DFT results

| crystal | symmetry | experimental value | theory | result |
|---|---|---|---|---|
| Ti3Nb2Mo | P2_1/m | - | G₀W₀@r²SCAN | G0W0 electron lifetime at 2 eV 5.0 fs; G0W0 electron inelastic scattering length at 2 eV 1.5 nm; G0W0 electron inelastic scattering length at 5 eV 0.4 nm; G0W0 quasiparticle lifetime of holes 2 eV below the Fermi level 2.8 fs; inelastic scattering length of holes at 2 eV in the G0W0 approximation 0.66 nm |
| tetragonal Ru2Ge3 | - | volume 14.76 Å³/atom (diffraction) | r2SCAN | average volume per atom 15.3 Å³/atom |